MoMnCo2P2 (space group Pmn21); SevenNet-l3i5 (machine-learned potential); polycrystalline shear modulus in the Voigt-Reuss-Hill approximation 58.12 GPa; Young's modulus (Voigt–Reuss–Hill average) 158.5 GPa; maximum zone-centre phonon frequency ω_max of the modelled cell 398.6 cm^-1
AuCuSnBi (space group P3m1); PET-OMat-S (machine-learned potential); polycrystalline shear modulus in the Voigt-Reuss-Hill approximation 15.33 GPa; Young's modulus (Voigt–Reuss–Hill average) 42.85 GPa; single-crystal elastic constant C11 86.70 GPa; single-crystal elastic constant C12 64.83 GPa; single-crystal elastic constant C13 54.24 GPa; single-crystal elastic constant C33 108.4 GPa
Al₃BAs₄ (space group P4̄3m); PET-OMat-S (machine-learned potential); polycrystalline shear modulus in the Voigt-Reuss-Hill approximation 49.05 GPa; Young's modulus (Voigt–Reuss–Hill average) 121.1 GPa; energy relative to the composition-weighted average of BAs and AlAs in their F4̄3m forms 120.8 meV atom⁻¹; VRH Poisson's ratio 0.235; empirical Vickers hardness estimate 7.407 GPa; speed of sound (longitudinal, polycrystalline) 6.041 km/s
zinc-blende SiGe (space group F-43m); PBEsol; polycrystalline shear modulus in the Voigt-Reuss-Hill approximation 56.30 GPa; Young's modulus (Voigt–Reuss–Hill average) 137.3 GPa; VRH Poisson's ratio 0.219; speed of sound (longitudinal, polycrystalline) 6.340 km/s; transverse elastic wave velocity in the polycrystal 3.801 km/s; elastic-constant Debye temperature T_D 450.5 K
In₇AlN₈ (space group P4̄2m); PET-OMat-S (machine-learned potential); polycrystalline shear modulus in the Voigt-Reuss-Hill approximation 60.86 GPa; Young's modulus (Voigt–Reuss–Hill average) 157.4 GPa; single-crystal elastic constant C11 176.1 GPa; single-crystal elastic constant C12 101.7 GPa; single-crystal elastic constant C13 103.1 GPa; single-crystal elastic constant C33 172.5 GPa
K₂O (space group P3̄); SevenNet-0 (machine-learned potential); polycrystalline shear modulus in the Voigt-Reuss-Hill approximation 5.45 GPa; Young's modulus (Voigt–Reuss–Hill average) 14.55 GPa; single-crystal elastic constant C11 38.10 GPa; single-crystal elastic constant C12 18.27 GPa; single-crystal elastic constant C13 3.91 GPa; single-crystal elastic constant C33 18.34 GPa
HfCoSi (space group F4̄3m); PET-OMat-S (machine-learned potential); polycrystalline shear modulus in the Voigt-Reuss-Hill approximation 56.60 GPa; Young's modulus (Voigt–Reuss–Hill average) 150.1 GPa; single-crystal elastic constant C11 229.5 GPa; single-crystal elastic constant C12 101.3 GPa; single-crystal elastic constant C44 52.10 GPa; VRH Poisson's ratio 0.326
Be2Zn6S6TeSe (space group Pm); SevenNet-l3i5 (machine-learned potential); polycrystalline shear modulus in the Voigt-Reuss-Hill approximation 27.05 GPa; Young's modulus (Voigt–Reuss–Hill average) 71.52 GPa; maximum zone-centre phonon frequency ω_max of the modelled cell 478.0 cm^-1; energy relative to the composition-weighted average of BeZn₃S₃Se and BeZn₃S₃Te in their R3m forms 2.231 meV atom⁻¹; VRH Poisson's ratio 0.322; speed of sound (longitudinal, polycrystalline) 5.004 km/s
InGaPAs (space group Pm); PET-OMAD-S (machine-learned potential); polycrystalline shear modulus in the Voigt-Reuss-Hill approximation 32.62 GPa; Young's modulus (Voigt–Reuss–Hill average) 83.60 GPa; energy relative to the composition-weighted average of In₂PAs and Ga₂PAs in their Pmn21 forms 11.64 meV atom⁻¹; VRH Poisson's ratio 0.281; empirical Vickers hardness estimate 4.926 GPa; speed of sound (longitudinal, polycrystalline) 4.615 km/s
Al₄P₃As (space group I2₁2₁2₁); PET-MAD-S 1.6+D3(BJ) (machine-learned potential); polycrystalline shear modulus in the Voigt-Reuss-Hill approximation 45.83 GPa; Young's modulus (Voigt–Reuss–Hill average) 115.1 GPa; maximum zone-centre phonon frequency ω_max of the modelled cell 467.8 cm^-1
In₃NAsSb (space group Cm); PET-MAD-S 1.6 (machine-learned potential); polycrystalline shear modulus in the Voigt-Reuss-Hill approximation 25.83 GPa; Young's modulus (Voigt–Reuss–Hill average) 68.09 GPa; maximum zone-centre phonon frequency ω_max of the modelled cell 471.1 cm^-1; VRH Poisson's ratio 0.318; empirical Vickers hardness estimate 3.900 GPa; speed of sound (longitudinal, polycrystalline) 3.986 km/s
TiTaS₂ (space group Imm2); PET-MAD-S 1.6 (machine-learned potential); polycrystalline shear modulus in the Voigt-Reuss-Hill approximation 90.07 GPa; Young's modulus (Voigt–Reuss–Hill average) 226.7 GPa; VRH Poisson's ratio 0.259; speed of sound (longitudinal, polycrystalline) 5.862 km/s; transverse elastic wave velocity in the polycrystal 3.344 km/s; elastic-constant Debye temperature T_D 447.7 K
In₂GaAl₃N₆ (space group Cm); MACE-MPA-0 (machine-learned potential); polycrystalline shear modulus in the Voigt-Reuss-Hill approximation 84.84 GPa; Young's modulus (Voigt–Reuss–Hill average) 216.1 GPa
HfZrC₂ (space group P4/mmm); SevenNet-l3i5 (machine-learned potential); polycrystalline shear modulus in the Voigt-Reuss-Hill approximation 161.0 GPa; Young's modulus (Voigt–Reuss–Hill average) 392.5 GPa; energy relative to the composition-weighted average of HfC and ZrC in their Fm3̄m forms 7.039 meV atom⁻¹
B1 AgBr; PET-OMAD-S (machine-learned potential); polycrystalline shear modulus in the Voigt-Reuss-Hill approximation 9.37 GPa; Young's modulus (Voigt–Reuss–Hill average) 26.48 GPa; single-crystal elastic constant C11 74.31 GPa; single-crystal elastic constant C12 38.92 GPa; single-crystal elastic constant C44 5.94 GPa; VRH Poisson's ratio 0.413 [measured: shear modulus = 9 GPa (rocksalt), Young's modulus = 24.7 GPa, C11 = 56.3 GPa (cubic, single crystal, 298 K), C12 = 32.7 GPa (NaCl type, single crystal, 300 K), C44 = 7.24 GPa (NaCl type, single crystal, 300 K, adiabatic), Poisson's ratio = 0.397 (NaCl type, polycrystal, Voigt average from single-crystal elastic constants)]
Ru2GeSi (space group P21); PET-MAD-S 1.6 (machine-learned potential); polycrystalline shear modulus in the Voigt-Reuss-Hill approximation 69.24 GPa; Young's modulus (Voigt–Reuss–Hill average) 180.9 GPa; VRH Poisson's ratio 0.307; speed of sound (longitudinal, polycrystalline) 5.214 km/s; transverse elastic wave velocity in the polycrystal 2.753 km/s; elastic-constant Debye temperature T_D 382.4 K
Pt₃AuAg (space group P1̄); PET-OMat-S (machine-learned potential); polycrystalline shear modulus in the Voigt-Reuss-Hill approximation 39.49 GPa; Young's modulus (Voigt–Reuss–Hill average) 110.2 GPa; maximum zone-centre phonon frequency ω_max of the modelled cell 183.3 cm^-1; energy relative to the composition-weighted average of Au₄Ag and Pt₄Ag in their C2/m forms 25.79 meV atom⁻¹
Zr₃TiO₈ (space group C222); rigid-ion Morse (force field); polycrystalline shear modulus in the Voigt-Reuss-Hill approximation 69.75 GPa; Young's modulus (Voigt–Reuss–Hill average) 186.9 GPa; energy relative to the composition-weighted average of TiO₂ and ZrO₂ in their I41/amd forms 21.00 meV atom⁻¹; VRH Poisson's ratio 0.340; speed of sound (longitudinal, polycrystalline) 7.918 km/s; transverse elastic wave velocity in the polycrystal 3.898 km/s
SnSiO₄ (space group Cmmm); rigid-ion Morse (force field); polycrystalline shear modulus in the Voigt-Reuss-Hill approximation 118.3 GPa; Young's modulus (Voigt–Reuss–Hill average) 308.1 GPa; VRH Poisson's ratio 0.302; speed of sound (longitudinal, polycrystalline) 8.489 km/s; transverse elastic wave velocity in the polycrystal 4.522 km/s; elastic-constant Debye temperature T_D 696.3 K
In₂Ga₄AsP₅ (space group Cm); SevenNet-l3i5 (machine-learned potential); polycrystalline shear modulus in the Voigt-Reuss-Hill approximation 36.28 GPa; Young's modulus (Voigt–Reuss–Hill average) 91.01 GPa; maximum zone-centre phonon frequency ω_max of the modelled cell 339.4 cm^-1; energy relative to the composition-weighted average of InGa₂P₃ and InGa₂As₃ in their Cm forms 2.618 meV atom⁻¹; VRH Poisson's ratio 0.254; empirical Vickers hardness estimate 5.479 GPa
BaMoAsPO₈ (space group Cm); SevenNet-l3i5 (machine-learned potential); polycrystalline shear modulus in the Voigt-Reuss-Hill approximation 27.03 GPa; Young's modulus (Voigt–Reuss–Hill average) 69.42 GPa; maximum zone-centre phonon frequency ω_max of the modelled cell 1065 cm^-1; energy relative to the composition-weighted average of BaMoP₂O₈ and BaMoAs₂O₈ in their C2/m forms 2.911 meV atom⁻¹; VRH Poisson's ratio 0.284; speed of sound (longitudinal, polycrystalline) 4.637 km/s
ZrScAg₃Hg₃ (space group Pm); MACE-MPA-0 (machine-learned potential); polycrystalline shear modulus in the Voigt-Reuss-Hill approximation 23.99 GPa; Young's modulus (Voigt–Reuss–Hill average) 64.46 GPa; maximum zone-centre phonon frequency ω_max of the modelled cell 153.6 cm^-1; energy relative to the composition-weighted average of ZrScHg₆ and ZrScAg₆ in their P6̄m2 forms -26.17 meV atom⁻¹; VRH Poisson's ratio 0.343; speed of sound (longitudinal, polycrystalline) 3.053 km/s
Si₄Sn₃Ge (space group Pm); PET-MAD-S 1.6 (machine-learned potential); polycrystalline shear modulus in the Voigt-Reuss-Hill approximation 33.05 GPa; Young's modulus (Voigt–Reuss–Hill average) 84.08 GPa; maximum zone-centre phonon frequency ω_max of the modelled cell 467.2 cm^-1; energy relative to the composition-weighted average of SiSn and SiGe in their R3̄m forms 26.62 meV atom⁻¹; VRH Poisson's ratio 0.272; empirical Vickers hardness estimate 4.991 GPa
TaNbTe₈ (space group P422); PET-OMat-S (machine-learned potential); polycrystalline shear modulus in the Voigt-Reuss-Hill approximation 11.80 GPa; Young's modulus (Voigt–Reuss–Hill average) 31.01 GPa; maximum zone-centre phonon frequency ω_max of the modelled cell 211.8 cm^-1; energy relative to the composition-weighted average of NbTe₄ and TaTe₄ in their P4/mcc forms 2.624 meV atom⁻¹; VRH Poisson's ratio 0.314; speed of sound (longitudinal, polycrystalline) 2.465 km/s
MgHfRe₂Fe₂ (space group Pm); MACE-MPA-0 (machine-learned potential); polycrystalline shear modulus in the Voigt-Reuss-Hill approximation 68.19 GPa; Young's modulus (Voigt–Reuss–Hill average) 179.8 GPa; VRH Poisson's ratio 0.319; speed of sound (longitudinal, polycrystalline) 4.569 km/s; transverse elastic wave velocity in the polycrystal 2.358 km/s; elastic-constant Debye temperature T_D 315.2 K
Ta2WMo2 (space group Fmmm); EAM (force field); polycrystalline shear modulus in the Voigt-Reuss-Hill approximation 100.3 GPa; Young's modulus (Voigt–Reuss–Hill average) 264.7 GPa; VRH Poisson's ratio 0.320; speed of sound (longitudinal, polycrystalline) 5.061 km/s; transverse elastic wave velocity in the polycrystal 2.603 km/s; elastic-constant Debye temperature T_D 340.5 K
Mg₄Zn₃O₇ (space group R3m); SevenNet-0 (machine-learned potential); polycrystalline shear modulus in the Voigt-Reuss-Hill approximation 70.14 GPa; Young's modulus (Voigt–Reuss–Hill average) 182.7 GPa; single-crystal elastic constant C11 265.0 GPa; single-crystal elastic constant C12 103.5 GPa; single-crystal elastic constant C13 92.76 GPa; single-crystal elastic constant C33 275.9 GPa
zinc blende CdSe; PET-MAD-S 1.6 (machine-learned potential); polycrystalline shear modulus in the Voigt-Reuss-Hill approximation 15.21 GPa; Young's modulus (Voigt–Reuss–Hill average) 41.27 GPa; single-crystal elastic constant C11 60.05 GPa; single-crystal elastic constant C12 42.17 GPa; single-crystal elastic constant C44 21.70 GPa; maximum zone-centre phonon frequency ω_max of the modelled cell 176.5 cm^-1 [measured: CdSe (F-43m): Young's modulus = 53 GPa (film, on GaSb (211)B substrate, nanoindentation); CdSe (P63mc): shear modulus = 15.3 GPa]
TiV₃CoPd₃Si₄ (space group Pm); SevenNet-l3i5 (machine-learned potential); polycrystalline shear modulus in the Voigt-Reuss-Hill approximation 56.45 GPa; Young's modulus (Voigt–Reuss–Hill average) 153.5 GPa; maximum zone-centre phonon frequency ω_max of the modelled cell 413.1 cm^-1; energy relative to the composition-weighted average of TiV₃Co₄Si₄ and TiV₃Pd₄Si₄ in their Pm forms 16.73 meV atom⁻¹; VRH Poisson's ratio 0.360; speed of sound (longitudinal, polycrystalline) 6.112 km/s
delta-HfN; SevenNet-0 (machine-learned potential); polycrystalline shear modulus in the Voigt-Reuss-Hill approximation 93.22 GPa; Young's modulus (Voigt–Reuss–Hill average) 251.8 GPa; single-crystal elastic constant C11 490.0 GPa; single-crystal elastic constant C12 175.7 GPa; single-crystal elastic constant C44 64.78 GPa; VRH Poisson's ratio 0.350 [measured: shear modulus = 174 GPa (rock salt), Young's modulus = 464 GPa (NaCl type), C11 = 679 GPa (rock salt), C12 = 119 GPa (295 K, neutron scattering), C44 = 150 GPa (295 K, neutron scattering), Poisson's ratio = 0.25 (cubic)]
Cs₃RbCl₂Br₂ (space group I4/mmm); PBE+D3; polycrystalline shear modulus in the Voigt-Reuss-Hill approximation 5.44 GPa; Young's modulus (Voigt–Reuss–Hill average) 13.95 GPa; maximum zone-centre phonon frequency ω_max of the modelled cell 91.44 cm^-1; energy relative to the composition-weighted average of Cs₂ClBr and Rb₂ClBr in their P4/mmm forms 3.636 meV atom⁻¹; VRH Poisson's ratio 0.281; speed of sound (longitudinal, polycrystalline) 2.382 km/s
NbVC (space group P3m1); PET-OMat-S (machine-learned potential); polycrystalline shear modulus in the Voigt-Reuss-Hill approximation 75.39 GPa; Young's modulus (Voigt–Reuss–Hill average) 201.7 GPa; single-crystal elastic constant C11 375.8 GPa; single-crystal elastic constant C12 122.6 GPa; single-crystal elastic constant C13 127.2 GPa; single-crystal elastic constant C33 358.8 GPa